Fe₃Pt₂PdNi₆ intermetallic (Pmm2) | WC | net magnetization 1.17 Bohr magnetons per atom
manganese osmium silicide (Mn₂OsSi) (F4̄3m) | OFR2 | atomic volume 11.9 Å3/atom
nickel selenide (NiSe) (Cmcm) | GGA-PBEsol | atomic volume 14.7 Å3/atom [experiment: NiSe (P63/mmc): volume = 15.51 Å³/atom (diffraction)]
YGeTaO6 (P312) | GGA-PBEsol (remark: doubtful) | m_h* (harmonic average over directions) 2.100 m_0
SrCaPb intermetallic (Pnma), [010], [001] shear strain component = +2.4% | r2SCANh | theoretical minimum vertical band gap 0.936 eV
scandium indium telluride (ScInTe₂) (R3̄m) | HISS (remark: without LO-TO splitting) | highest Γ-point phonon frequency 247 cm^-1
nickel aluminum germanide (Ni₇AlGe₂) (I4/mmm), (001) biaxial strain, ε = +0.75% | GGA-PBEsol | atomic volume 12.2 Å3/atom
Sn (P6/mmm) | GGA-PBEsol | theoretical E_g 0.00 eV [experiment: Sn (α): band gap = 0.0 eV (0 K, direct)]